Formula & Space group & System & experiment & Theory & Remark & Result \\
\hline
VSc$_{3}$O$_{4}$Br$_{4}$ & Fmm2 & - & - & vdW-DF2 & - & cell volume per atom 21.2 A^3/atom \\
magnesium zinc oxide Mg$_{3}$ZnO$_{4}$ & R-3m & -1% strain applied along the [0001] axis & - & GGA-PBEsol & - & energy relative to the unstrained structure 1.019 meV/atom; uniaxial stress (+ tensile, − compressive) -3.017 GPa \\
sodium beryllium arsenide NaBeAs & P-6m2 & - & - & HSE & doubtful: it includes the strain energy of another functional's geometry & heat of formation -0.47 eV atom⁻¹ \\
Y-Au-Sn compound YAuSn & P6$_{3}$mc & - & volume 22.87 Å³/atom (diffraction) & LDA & - & cell volume per atom 22.3 A^3/atom \\
Ba2CaCl6 & P-62m & - & - & PBE0-1/3+SOC & without LO-TO splitting & maximum zone-center phonon frequency (no LO-TO splitting) 234 1/cm \\
FrRb2Ag3As2 & R-3m & - & - & PET-MAD-S 1.6 (machine-learned potential) & - & bulk modulus B$_{0}$ 23 GPa \\
Sr$_{2}$Ba$_{2}$AsSbI$_{2}$ & P2/m & - & - & r²SCAN & - & conduction-band effective mass 0.42 mₑ \\
In$_{2}$BaSe$_{2}$Te$_{2}$ & Cccm & - & - & GGA-PBEsol & - & directionally averaged hole effective mass (harmonic mean) 0.730 mₑ; Hill shear modulus 11.69 GPa; modulus of elasticity (Hill average) 29.98 GPa; highest Γ-point phonon frequency of the simulation cell 218.3 1/cm; Hill-averaged Poisson ratio 0.282; v$_{L}$ (polycrystal) 2.657 km/s \\